When MgCaBa (Imma) is calculated with MS-PBEl, the calculated band gap is 0.00 eV.

When RuMgGe2O6 (C2/m) (on the lattice of MgRuPb2O6) is calculated with PBEsol, the calculated band gap is 0.00 eV.

When Al3As2N (Cmc2_1) is calculated with B1WC, the calculated band gap is 2.38 eV.

We ran HISS on TaTi3Au2 (Amm2) and found that its calculated band gap is 0.00 eV.

We ran r2SCAN+D3(BJ) on TaHfSe4 (C2/m) and found that its calculated band gap is 0.00 eV.

We ran PBEsol+D3 on ordered Al0.6Ga0.4P0.2As0.8 (Imm2) and found that its calculated band gap is 1.37 eV.

We ran HSE06 on CuCoLaCa (Amm2) and found that its calculated band gap is 0.00 eV.

When ZrO2 (C2/m) is calculated with r2SCAN, the calculated band gap is 4.95 eV. Experimentally, ZrO2 (P21/c) has a band gap of 5.5 eV.

We ran HSE06 on Ag2MgSiS4 (I-42m) (at 4 GPa) and found that its calculated band gap is 2.86 eV.

When Ga2MgS2Te2 (C2) is calculated with RS-DDH, the calculated band gap is 2.55 eV.

We ran HSE06 on CaHAs (Pnma) and found that its calculated band gap is 1.25 eV.

We ran rSCAN on Al2SrS4 (I422) (on the lattice of BaAl2S4) and found that its calculated band gap is 4.14 eV.